[DD-PBE0] HgAlNO [Pmma]: computed VBM–CBM gap = 3.64 eV
[HSE06 hybrid DFT] CoFe7 [Fm-3m]: net magnetic moment μ = 2.92 μ_B/atom
[optB86b-vdW] ScInS2 [R3m], at 3 GPa (remark: doubtful: the gap is so narrow that the bands may be crossed or inverted): computed VBM–CBM gap = 0.07 eV
[MACE-MPA-0+D3(BJ) (machine-learned potential)] SnPtSSe3 [Pm]: formation enthalpy = -0.41 eV/atom
[r2SCAN meta-GGA] Mg7Se5Te2 [R3m]: formation enthalpy = -1.33 eV/atom
[HSE06 hybrid DFT] reidite (ZrSiO4) [I41/a], +0.75% biaxial strain in the (110) plane: volume per atom = 9.9 Å3/atom; vs measured: unstrained ZrSiO4 (I41/a): volume 10.09 Å³/atom (diffraction)
[HSE06+D3] Ga6TeSe2S3 [P3m1]: computed min. direct gap = 0.865 eV
[DFT (PBEsol)] SrCuCl4 [I4/mcm]: volume per atom = 24.1 Å3/atom
[r2SCAN meta-GGA] Ag4Cd2SnGeS8 [Pm], at 4.5 GPa: computed min. direct gap = 1.026 eV
[r2SCAN meta-GGA] AlIrLi2 [I4/mmm]: crystallographic density D_x = 7.079 g/cc, mean distance to the closest neighbouring atom = 2.527 Å, unit cell dimension a = 3.574 Å, cell parameter along the c axis = 8.562 Å, mean Al-site bond distance (CN = 12) = 2.701 Å
[HSE06 hybrid DFT] CaInAlSe4 [I-4], +2% (100) biaxial strain: computed min. direct gap = 3.268 eV, hole conductivity effective mass (directional harmonic mean) = 1.247 m₀, E_strain = 2.553 meV/atom, avg. in-plane stress (+ = tension) = 0.696 GPa
[rVV10] BaPbAsCl [Pmm2]: average DOS within approximately ±0.2 eV of the Fermi level = 0.368 states/eV per atom
[DFT-LDA] AgCd2GaSe4 [Cm], +1% (010) biaxial strain: computed VBM–CBM gap = 0.00 eV; vs measured: unstrained AgCd2GaSe4 (phase not stated): band gap 1.74 eV (77 K, approximate value)
[LDA+U] Y2SiCrO8 [I-4], at the lattice parameters of Y2SiMoO8: computed min. direct gap = 1.183 eV
[PBEsol+SOC] RbNdO2 [R-3m]: net magnetic moment μ = 0.74 μ_B/atom
[SOGGA] GaP5 [Cc], at 6 GPa: R(589 nm) = 56.58 %, optical constant n at 589 nm = 4.890, optical constant k at λ = 589 nm = 3.217, optical constant n at 193 nm = 1.137, optical constant k at λ = 193 nm = 2.868
[DFT (PBEsol)] Cs2TeO2F4 [I4/mmm]: computed min. direct gap = 3.294 eV
[MACE-MPA-0 (machine-learned potential)] BaFeNiP2 [F222]: formation enthalpy = -0.80 eV/atom
[HSE06 hybrid DFT] Pb4CdTe5 [C2/m], at p = 6 GPa: computed min. direct gap = 1.164 eV
[HSE06 hybrid DFT] Cd2ZnWO6 [P21/c], +1.5% shear strain between [001] and [010]: mean distance to the closest neighbouring atom = 2.003 Å, shortest Cd nearest-neighbour distance = 2.242 Å, maximum distance from Cd to its first-shell neighbors = 2.804 Å
[r2SCAN meta-GGA] HfPdAs [P-62m]: formation enthalpy = -0.84 eV/atom
[r²SCAN+D3(BJ)] In2GaTe2S [P4mm], at p = 2 GPa: average DOS within approximately ±0.2 eV of the Fermi level = 0.363 states/eV per atom
[PET-OMAD-S (machine-learned potential)] NbPd6Cu [Amm2], +2% (010) biaxial strain: volume per atom = 14.8 Å3/atom
[r²SCAN+D3(BJ)+SOC] C28H10F8Te4 [P21/c] (remark: doubtful): hole conductivity effective mass (directional harmonic mean) = 2.264 m₀
[Stillinger-Weber (force field)] CdZn3S4 [I-42m]: C44 = 29.76 GPa, Hill-averaged Poisson ratio = 0.332, polycrystalline longitudinal sound velocity = 5.261 km s⁻¹, v_t (polycrystal) = 2.638 km s⁻¹, θ_D from elastic constants = 319.3 K
[r2SCAN meta-GGA] Au6Sn2Bi3Sb [Amm2]: volume per atom = 24.4 Å3/atom
[AM05] LaAu2Li2 [I4/mmm], +1.6% (001) biaxial strain, out-of-plane dimension fixed: average DOS within approximately ±0.2 eV of the Fermi level = 0.476 states/eV per atom, E_strain = 4.573 meV/atom, avg. in-plane stress (+ = tension) = 2.159 GPa
[OFR2] NbCo2Al [P4/mmm]: formation enthalpy = -0.35 eV/atom
[HSE06 hybrid DFT] Cu3FeSe2S2 [Cmm2]: average DOS within approximately ±0.2 eV of the Fermi level = 0.293 states/eV per atom, spin polarization P close to the Fermi level = 98.51 %, maximum local spin moment = 3.471 μ_B
[DFT-LDA] C6H3I2NO3 [P-1]: electron effective mass = 3.94 m₀
[DFT (PBEsol)] GaAl5SbAs5 [Pmm2], +4.5% [100]/[010] shear strain (remark: doubtful): electron effective mass = 0.19 m₀
[r²SCAN+rVV10] Rh4NiCu5 [P3m1]: computed VBM–CBM gap = 0.00 eV